Calculated properties

Formula  Symmetry  System  Theory  Calculated smallest direct gap [eV]  observed
triclinic nitrogen (N)  P-1  P = 2 GPa  DFT-LDA  6.110  N2 (Pa-3): optical gap = 8.5 eV (film, 6 K, VUV absorption)
Cd2SiO4  I4/mmm  on the lattice of Sr2SiO4  HISS  3.755  -
BiInSb2Se6  R3m  -  OFR2  0.386  -
Mg2Y2Cu2As3P  Cm  -  WC  0.249  -